With HSE06, we obtain for PtSrBa (space group I4mm) (remark: without LO-TO splitting) an ω_max(Γ) of 127 cm^-1. Calculations on lithium zinc phosphate (space group I4̄) with SevenNet-l3i5+D3(BJ) (machine-learned potential) (remark: without LO-TO splitting) yield an ω_max(Γ) of 980 cm^-1. Calculations on TlCuO₂ (space group R3̄m) with r2SCAN (remark: without LO-TO splitting) yield an ω_max(Γ) of 610 cm^-1. With PBEsol, we obtain for PbCsCO₃F (space group P6̄m2) (remark: without LO-TO splitting) an ω_max(Γ) of 1412 cm^-1. Experimentally, it has a highest zone-centre phonon of 1407 cm⁻¹ (vibrational spectroscopy). Calculations on Cs₄SeTe (space group R3̄m) with PET-OMat-S (machine-learned potential) (remark: without LO-TO splitting) yield an ω_max(Γ) of 86 cm^-1. With SevenNet-0 (machine-learned potential), we obtain for SrMgSn3 (space group I-4m2) (remark: without LO-TO splitting) an ω_max(Γ) of 173 cm^-1. With PET-MAD-S 1.6 (machine-learned potential), we obtain for Cu2PbO2 (space group C2/c) (remark: without LO-TO splitting) an ω_max(Γ) of 592 cm^-1. Calculations on Zn₂CdSe₃ (space group P3m1) with HISS (remark: without LO-TO splitting) yield an ω_max(Γ) of 234 cm^-1. With LDA, we obtain for sodium tellurate (space group I4̄2m) (remark: without LO-TO splitting) an ω_max(Γ) of 790 cm^-1. With r2SCAN, we obtain for ThCaRb₂O₄ (space group P2/m) (+2.4% biaxial strain in the (010) plane) (remark: without LO-TO splitting) an ω_max(Γ) of 515 cm^-1. With vdW-DF3-opt2, we obtain for GaCuGe (space group F4̄3m) (remark: without LO-TO splitting) an ω_max(Γ) of 181 cm^-1. Calculations on Hg₃Pt₂Sr (space group P6/mmm) with HSE06 (remark: without LO-TO splitting) yield an ω_max(Γ) of 163 cm^-1. Calculations on TiNbNi2Zn2 (space group P-3m1) (at 5 GPa) with r2SCAN (remark: without LO-TO splitting) yield an ω_max(Γ) of 333 cm^-1. Calculations on ZnLi₂SiS₄ (space group Pmn2₁) with PBEsol (remark: without LO-TO splitting) yield an ω_max(Γ) of 536 cm^-1. With r2SCAN, we obtain for Ca₄H₆BrCl (space group C2/m) (+0.75% biaxial strain in the (010) plane) (remark: without LO-TO splitting) an ω_max(Γ) of 1151 cm^-1. Calculations on CdBaSe₂O₆ (space group R3̄) with HSE06 (remark: without LO-TO splitting) yield an ω_max(Γ) of 826 cm^-1.